Measurements on CrSb2 (Pnnm) find an ordered moment of 1.9 μB (orthorhombic marcasite, for Cr, neutron diffraction). At the SCAN level, CrSb₂ [Pnnm, No. 58] shows a Cr spin magnetic moment ms of 2.98 μ_B.

At the rev-vdW-DF2 level, Cr2N [P-31m] shows a Cr spin magnetic moment ms of 0.00 μ_B.

When CrBr3 (R-3) is measured, the ordered moment is 2.83 μB (rhombohedral BiI3 type, for Cr, polarized neutron diffraction). According to r2SCAN+D4, CrBr3 [R-3] has a Cr spin magnetic moment ms of 2.85 μ_B.

According to rev-vdW-DF2, spinel CdCr₂Se₄ has a Cr spin magnetic moment ms of 2.85 μ_B.

As measured, B2Cr (P6/mmm) has an ordered moment of 0.5 μB (for Cr, in a cycloidal order, by neutron scattering, on a very thin sample). According to PBEsol, AlB2-type B₂Cr has a Cr spin magnetic moment ms of 0.87 μ_B.

As measured, CrN (Fm-3m) has an ordered moment of 2.4 μB (for Cr, in the orthorhombic phase below the Néel point, by neutron diffraction). At the revTPSS level, rock-salt CrN [Fm-3m] shows a Cr spin magnetic moment ms of 2.10 μ_B.

Experimentally, Cr2Se4Zn (Fd-3m) has an ordered moment of 3 μB (for Cr, 4.2 K). At the r2SCAN with its own U and V level, spinel Cr₂Se₄Zn (r2SCAN-optimized structure) shows a Cr spin magnetic moment ms of 3.27 μ_B.

At the SCAN level, Cr3Si [Pm-3n] shows a Cr spin magnetic moment ms of 1.07 μ_B.

As measured, CrCuO2 (R-3m) has an ordered moment of 2.8 μB (for Cr, give or take 0.2, the largest moment of an elliptical helix, at 5 K, by neutron diffraction, on a single crystal). According to r2SCAN, CrCuO₂ [R-3m, No. 166] has a Cr spin magnetic moment ms of 2.41 μ_B.

In the lab, Cl2Cr (Pnnm) shows an ordered moment of 3.86 μB (distorted rutile, for Cr). At the HSE06+D3 level, Cl₂Cr [Pnnm, No. 58] (remark: D3 may have made this false) shows a Cr spin magnetic moment ms of 3.42 μ_B.

As measured, Cr2HgS4 (Fd-3m) has an ordered moment of 2.71 μB (for Cr, 4.2 K). According to PBE+D3, spinel Cr₂HgS₄ (remark: D3 may have made this false) has a Cr spin magnetic moment ms of 2.67 μ_B.

According to PBE+D3, 1T-CrTe₂ (remark: D3 may have made this false) has a Cr spin magnetic moment ms of 2.60 μ_B.